Simulation summary

PrFeSi2 (R-3m) by a learned potential, on a structure that the potential relaxed and DFT didn't -> volume by a learned potential, on a structure that it relaxed and DFT didn't 17.29 Å³ per atom, formation energy by a learned potential, on a structure that it relaxed and DFT didn't -0.564 eV per atom, energy above rivals by a learned potential, on a structure that it relaxed and DFT didn't 69 meV per atom; vs experimental value: PrFeSi2 (Cmcm): volume 17.55 Å³/atom (diffraction)